Calculated properties

1. Heusler LuPd2In (Fm-3m): PET-OMAD-S (machine-learned potential) shear modulus (Hill average) 31.48 GPa, Young's modulus (Hill average) 86.54 GPa, elastic constant C11 136.4 GPa, elastic constant C12 104.1 GPa, elastic constant C44 49.03 GPa, Poisson's ratio (Hill average) 0.374
2. NbRuSi (F-43m): PET-OMAD-S (machine-learned potential) shear modulus (Hill average) 37.05 GPa, Young's modulus (Hill average) 104.3 GPa, elastic constant C11 231.4 GPa, elastic constant C12 166.9 GPa, elastic constant C44 40.67 GPa, Poisson's ratio (Hill average) 0.408
3. NbRuNiAl (P4mm): MACE-MPA-0 (machine-learned potential) shear modulus (Hill average) 58.76 GPa, Young's modulus (Hill average) 160.1 GPa, elastic constant C11 290.3 GPa, elastic constant C12 123.4 GPa, elastic constant C13 175.4 GPa, elastic constant C33 214.7 GPa
4. AlBN2 (P3m1): PBEsol shear modulus (Hill average) 141.5 GPa, Young's modulus (Hill average) 357.6 GPa, elastic constant C11 434.0 GPa, elastic constant C12 161.9 GPa, elastic constant C13 114.5 GPa
5. antifluorite Mg2Ge: PBEsol shear modulus (Hill average) 43.36 GPa, Young's modulus (Hill average) 102.2 GPa, elastic constant C11 112.3 GPa, elastic constant C12 23.24 GPa, elastic constant C44 42.58 GPa, Poisson's ratio (Hill average) 0.178; vs measured: shear modulus 46.9 GPa (single crystal, isotropic average of measured single-crystal elastic constants), C11 117.9 GPa, C12 23 GPa (single crystal, 298 K, adiabatic), C44 47 GPa (single crystal, 298 K, adiabatic)
6. CuAg3I4 (P-43m): vdW-DF shear modulus (Hill average) 4.20 GPa, Young's modulus (Hill average) 11.90 GPa, highest zone-centre vibration of the computed cell 114.9 cm⁻¹, energy of mixing from CuI and AgI in the F-43m structure 2.539 meV/atom, Poisson's ratio (Hill average) 0.418, longitudinal speed of sound in a polycrystal 2.449 km/s
7. MgGeN2 (R-3m): PET-MAD-S 1.6+D3(BJ) (machine-learned potential) shear modulus (Hill average) 163.8 GPa, Young's modulus (Hill average) 392.2 GPa, elastic constant C11 489.2 GPa, elastic constant C12 145.1 GPa, elastic constant C13 46.90 GPa, elastic constant C33 494.0 GPa
8. Mg3ZnO4 (I4/mmm): PBEsol shear modulus (Hill average) 109.3 GPa, Young's modulus (Hill average) 268.9 GPa, elastic constant C11 283.1 GPa, elastic constant C12 105.2 GPa, elastic constant C13 108.8 GPa